DFT results

| Compound | Space group | Case | experimental value | Functional | Remark | Result |
|---|---|---|---|---|---|---|
| ClCsI2Sn | Pmmm | -0.5% [010] uniaxial strain | - | DFT (PBE) | - | theoretical band gap Eg 1.70 eV |
| BaSrHf2O6 | Fm-3m | - | - | SevenNet-l3i5 (machine-learned potential) | - | energy per atom referenced to the P4/mmm-ordered phase with 33% unlike pairs 4.446 meV per atom |
| ilmenite magnesium metatitanate | - | - | longitudinal speed of sound = 8.38 km/s (ilmenite structure, polycrystal), transverse speed of sound = 4.49 km/s (ilmenite structure, polycrystal), Debye temperature = 687 K (from elastic constants, from the density and sound velocities measured by Liebermann) | rigid-ion Morse (force field) | - | c44 56.63 GPa; VRH Poisson's ratio 0.293; longitudinal wave velocity of the polycrystalline aggregate 8.454 km s⁻¹; vt (polycrystal) 4.571 km s⁻¹; Debye characteristic temperature from elastic data 692.1 K |
| Ag2AuCu3Sn2 | Pm | ε_biax = +0.5% in the (001) plane | - | DFT (PBE) | - | theoretical band gap Eg 0.00 eV |
| B2 WMo | Pm-3m | - | - | DFT (PBEsol) | - | volume 15.4 Å³/atom |
| L12 AuCu3 | Pm-3m | +1.6% biaxial strain in the (001) plane | unstrained AuCu3 (Pm-3m): volume = 13.08 Å³/atom (diffraction) | BLYP | - | volume 14.4 Å³/atom |
| O7Ta2Zn2 | C2/m | - | - | vdW-DF2 | doubtful | directionally averaged hole effective mass (harmonic mean) 2.622 m_e |
| CdTe2Zn | P-4m2 | ε_biax = -2.4% in the (110) plane | - | DFT (PBEsol) | - | a 4.439 Å; c 6.163 Å; crystallographic density Dx 5.929 g/cm3; avg. NN distance rNN 2.668 Å; shortest Cd–neighbor distance in the first coordination shell 2.775 Å; longest center-to-vertex distance in the Cd coordination polyhedron 2.775 Å |
| α-magnesium dichloride | R-3m | - | band gap = 9.2 eV | HSE06@PBE | - | theoretical min. direct gap 6.962 eV |
| AsIPdPt | P3m1 | - | - | r2SCAN meta-GGA | doubtful | mean Fermi velocity ⟨vF⟩ 3.297 10⁵ m/s |
| ZnGeN2 | P-6m2 | - | ZnGeN2 (Pna21): volume = 11.40 Å³/atom (diffraction) | PBE+D3(BJ) | - | volume 13.0 Å³/atom |
| CuPt-ordered AsIn2Sb | R3m | ε_biax = +0.75% in the (10-10) plane | - | DFT (PBEsol) | - | volume 31.7 Å³/atom |
| GaInSb2 | Pmc21 | - | - | PET-OMat-S+D3(BJ) (machine-learned potential) | - | bulk modulus B 44 GPa |
| AsGaIr2 | P-6m2 | - | - | PET-OMAD-S (machine-learned potential) | - | bulk modulus B 193 GPa |
| Cu2NiSn | F-43m | - | - | MACE-MPA-0 (machine-learned potential) | - | lowest zone-center optical phonon frequency (negative if imaginary) 127.6 cm^-1 |
| O6SiTiZn2 | P4/mmm | - | - | SevenNet-l3i5 (machine-learned potential) | - | volume 10.0 Å³/atom |
| LaPbAlTiO6 | P42/mmc | -3% biaxial strain in the (001) plane, other dimensions held | - | PBEsol+U | - | theoretical min. direct gap 2.373 eV |
| GeSiTi2 | Pmmm | ε_biax = +0.75% in the (001) plane | - | DFT (PBE) | - | volume 15.7 Å³/atom |
| GaIn3SSe3 | P3m1 | ε_biax = +1.2% in the (0001) plane | - | PBE+D3(BJ) | - | volume 27.7 Å³/atom |
| CrN2Ta | P4/mmm | ferromagnetic order | - | DFT (PBE) | - | magnetization M 0.60 Bohr magnetons per atom |
| N3VW2 | Immm | - | - | DFT (PBEsol) | not the ground state | magnetization M 0.26 Bohr magnetons per atom |
| C5Nb3W3 | Cm | +2.4% [100] uniaxial strain | - | PET-OMat-S (machine-learned potential) | - | volume 12.0 Å³/atom |
| Hf2NbNiSi4 | Pm | - | - | r2SCAN meta-GGA | - | formation energy -0.53 eV per atom |
| Hf3SSe4Te | P3m1 | - | - | PBE+D3(BJ) | - | near-Fermi-level density of states (DOS, window half-width ≈ 0.2 eV) 0.147 states/eV per atom |